Benchmark for LaCrO3 (Pm-3m)

### Volume
| source | value | notes |
|---|---|---|
| r2SCAN+U | 11.63 Å³/atom | calculated |
| experiment | 11.86 Å³/atom | diffraction |